Computed values

| formula | symmetry | case | method | cell volume per atom [A^3/atom] | experimental value |
|---|---|---|---|---|---|
| PAsO4 | Pnma | -2.4% (001) biaxial strain | MACE-MPA-0+D3(BJ) (machine-learned potential) | 12.7 | unstrained PAsO4 (Pnma): volume = 12.71 Å³/atom (diffraction) |